DFT results

## monoclinic TaBiCa<sub>2</sub>O<sub>6</sub> (P2<sub>1</sub>/c), P = 8 GPa
PBE results
volume: 13 Å³/atom

## orthorhombic AlCsSeTe (Fmmm)
PBE results
computed band gap: 2.2 eV

## orthorhombic Ag<sub>2</sub>PtH<sub>2</sub> (Immm), uniaxial strain ε = -0.75% along [010]
PBEsol results
lattice constant a: 2.896 Å
lattice constant b: 3.776 Å
lattice constant c: 10.38 Å
density: 12.08 g/cm³
mean distance to the nearest neighbour: 1.781 Å
shortest distance from Pt to its first shell of neighbours: 1.682 Å

## rhombohedral InBAsSb (R3m)
LDA results
volume: 20 Å³/atom

## BiSbSeTe<sub>2</sub>, free-standing 2D crystal
PBE results
hole mass (harmonic mean over directions): 0.310 m_e

## Mo4S7Se (Cm), +1% uniaxial strain along [010]
r2SCAN+D3(BJ) results
longest distance from S to its first shell of neighbours: 2.410 Å
mean transverse strain: -0.192 %

## rhombohedral Ga<sub>2</sub>O<sub>3</sub> (R3m)
CHGNet 0.3.0 (machine-learned potential) results
volume: 11 Å³/atom
experiment: Ga2O3 (C2/m): volume = 10.44 Å³/atom (273 K, diffraction)

## rhombohedral NiMnPtPdCo<sub>2</sub>Fe<sub>2</sub> (R3m), P = 3 GPa
PBE results
change in volume: -1.675 %

## PdNiGaAl (P4mm)
PBE results
density of states within about 0.2 eV of the Fermi level: 0.364 states/eV per atom
mean Fermi velocity: 8.041 10⁵ m/s

## monoclinic NiRuPt<sub>2</sub>Si<sub>4</sub> (Pm)
PBEsol results
computed band gap: 0.0 eV

## CuSbS2 (Pnma), -0.5% uniaxial strain along [001]
PET-OMat-S (machine-learned potential) results
volume: 21 Å³/atom
experiment: unstrained CuSbS2 (Pnma): volume = 20.70 Å³/atom (diffraction)

## wurtzite AlSb, (11-20)-plane biaxial strain: -0.5%
HSE06 results
computed band gap: 1.4 eV
experiment: unstrained AlSb (F-43m): band gap = 1.6 eV (300 K)